Calculated properties

Sc5In2N7 (C2/m), C2/m-type order, 33% pairs of dissimilar atoms | r²SCAN | mean atomic volume: 11.7 Å³ per atom
CrMnTe2 (P-3m1) | MACE-MPA-0 (machine-learned potential) (remark: doubtful: it relaxed to a cell whose proportions differ from the given one's by over 8%) | mean atomic volume: 23.5 Å³ per atom
FeNi2 (I4/mmm) | EAM (force field) | mean atomic volume: 11.1 Å³ per atom
SiO2 (C2) | GGA-PBE | mean atomic volume: 17.5 Å³ per atom [experiment: SiO2 (P3221): volume 12.56 Å³/atom (diffraction)]